Computed values

Crystal & Symmetry & System & Method & Computed band gap [eV] & lab value \\
\hline
BaLaNO(100) surface & Pca2$_{1}$, no. 29 & 7.4 Å thick film & HSE06 & 1.40 & - \\
MgPdSr(100) surface & Pnma, no. 62 & 15.0 Å thick film & mBEEF & 0.00 & - \\
As$_{4}$Bi$_{4}$S$_{3}$Se$_{8}$Te & Pm, no. 6 & - & MS0 & 0.37 & - \\
Ag$_{4}$ScY & P$\bar{1}$, no. 2 & - & GAM & 0.00 & - \\
Mo$_{4}$S$_{4}$Se$_{6}$W & Cm, no. 8 & - & HSE12 & 1.62 & - \\
Mg6RhAg & I4/mmm & (100) surface, 9.1 Å film & HSE06 & 0.00 & - \\
Cu$_{2}$S$_{5}$Sb$_{2}$ & C2/m, no. 12 & - & HSE06+D3(BJ) & 0.00 & - \\
MgO$_{8}$Pt$_{3}$ & R$\bar{3}$m, no. 166 & sheet, 1L & r2SCAN+rVV10 & 0.00 & - \\
Au$_{2}$Ba$_{4}$Cu & C2/m, no. 12 & - & HSE06 & 0.00 & - \\
Ag2In & - & (101) film, about 8 Å thick ({610} on the underlying cubic axes), with Sn for the outermost In & HISS & 0.00 & - \\
Bi$_{2}$Po$_{3}$ & R$\bar{3}$m, no. 166 & sheet, N = 2 layers & HSE06+D3(BJ) & 0.41 & - \\
C$_{3}$Nb$_{2}$Ta$_{2}$ & R$\bar{3}$m, no. 166 & - & r2SCAN+SOC & 0.00 & - \\
CaLa2Te3 & P-3m1 & (10-10) surface, 11.7 Å film & r²SCAN & 0.00 & - \\
D024 Pt$_{3}$Ti(0001) surface & - & 4.5 Å thick film & HSE06 & 0.00 & - \\
Al$_{4}$NbNi$_{2}$Ta & Cm, no. 8 & - & r2SCAN+rVV10 & 0.00 & - \\
Co$_{2}$Ga$_{4}$RuY & R$\bar{3}$m, no. 166 & - & HSE06 & 0.00 & - \\
Hg$_{2}$Mg$_{3}$SSe$_{4}$ & Cm, no. 8 & - & HSE06 & 1.04 & - \\
Au$_{2}$Zn$_{3}$(100) surface & Fdd2, no. 43 & 4.6 Å thick film & SG4 & 0.00 & - \\
K2HfH6 & P-62m & (10-10) surface, 16.3 Å film & HSE06 & 3.91 & - \\
InMg$_{5}$ & Amm2, no. 38 & - & TM & 0.00 & - \\
CuGeSr & P6$_{3}$/mmc, no. 194 & - & N12 & 0.00 & - \\
GaAl2B2N5 & Imm2 & (010) surface, 7.1 Å film & r²SCAN & 2.08 & - \\
diphosphorus triselenide & P2$_{1}$/c, no. 14 & - & PBE0-1/3 & 3.96 & - \\
Ag$_{3}$F$_{2}$S(010) surface & Immm, no. 71 & 9.8 Å thick film & MS-B86bl & 0.00 & - \\
GeHfV(001) surface & P4/nmm, no. 129 & 7.2 Å thick film & HSE06 & 0.00 & - \\
Ag$_{2}$RuSc$_{3}$ & - & (110) film, thickness ≈ 9 Å, indices referred to the ordered cell, Cd substituted for the outermost Ag & HSE06 & 0.00 & - \\
Al$_{2}$GaN$_{3}$ & Cc, no. 9 & - & r2SCAN+rVV10+SOC & 3.84 & Al2GaN3 (alloy, P63mc): band gap 4.87 eV (film, optical transmittance and reflectance) \\
Cd$_{2}$HgTe$_{3}$(100) surface & Pmn2$_{1}$, no. 31 & 9.2 Å thick film & HSE06 & 1.81 & - \\
Cu$_{2}$MgMnS$_{4}$(100) surface & I$\bar{4}$2m, no. 121 & 13.3 Å thick film & HSE06 & 0.00 & - \\
LaNi$_{2}$ScSn$_{2}$(10$\bar{1}$0) surface & P$\bar{3}$m1, no. 164 & 15.3 Å thick film & HSE03 & 0.00 & - \\
ZrNi2In5 & I4/mmm & (100) surface, 8.6 Å film & r²SCAN & 0.00 & - \\
GeSi$_{5}$V$_{2}$W & C2, no. 5 & - & HSE06 & 0.00 & - \\